MS2 predicts that Co2HfSi2 (space group I4/mmm, No. 139) has a volume of 12.9 Å³/atom.

LDA predicts that MoSTe (space group Cm, No. 8) has a volume of 21.4 Å³/atom.

MACE-MPA-0 (machine-learned potential) predicts that ordered Ta5Ge1.5Si1.5 (space group Fmm2, No. 42) (+0.8% [100] uniaxial strain) has a volume of 16.2 Å³/atom.

PBE predicts that Sm2Co14Ga3B2 (space group C2/m, No. 12) has a volume of 12.6 Å³/atom.

GFN1-xTB (tight binding) gives ordered AlSb0.25P0.75 (space group P-43m, No. 215) (+2% [001] uniaxial strain) a volume of 22.2 Å³/atom.

SevenNet-0 (machine-learned potential) predicts that B2 CuZr (-0.5% [110] uniaxial strain) has a volume of 17.5 Å³/atom.

PBEsol predicts that Pb2GaVO6 (space group P4/mmm, No. 123) (under 12 GPa pressure) has a volume of 11.2 Å³/atom.

r2SCAN gives Cs2NaAlF6 (space group Fm-3m) a volume of 15.8 Å³/atom. Experimentally, Cs2NaAlF6 (R-3m) has a volume of 16.42 Å³/atom (diffraction).

Tersoff (force field) gives ordered Ge0.25Si0.75 (space group P21/m, No. 11) (under 4.5 GPa pressure) a volume of 19.7 Å³/atom.

PET-OMat-S (machine-learned potential) predicts that In3Ga2Al2As7 (space group R3m, No. 160) ((0001)-plane biaxial strain: -0.5%) has a volume of 26.0 Å³/atom.

PBE gives monoclinic cesium dihydrogen phosphate (space group P21/m, No. 11) ((001)-plane biaxial strain: +1.5%) a volume of 15.6 Å³/atom. As measured, unstrained CsH2PO4 (P21/m) has a volume of 14.67 Å³/atom (diffraction).

PBEsol gives SiSn (space group P-3m1) a volume of 26.5 Å³/atom.

PBE+D3(BJ) predicts that ordered Cd0.5Zn0.5SnO2 (space group Pmm2, No. 25) (under 6 GPa pressure) has a volume of 14.5 Å³/atom.

PBEsol predicts that GeSiN2O (space group Cc, No. 9) has a volume of 12.9 Å³/atom.

GFN1-xTB (tight binding) predicts that Ti6CN5 (space group C2/m) (+1.5% biaxial strain in the (100) plane) has a volume of 9.5 Å³/atom.

r²SCAN+D3(BJ)-ATM gives TaReS3Te (space group P3m1, No. 156) a volume of 19.8 Å³/atom.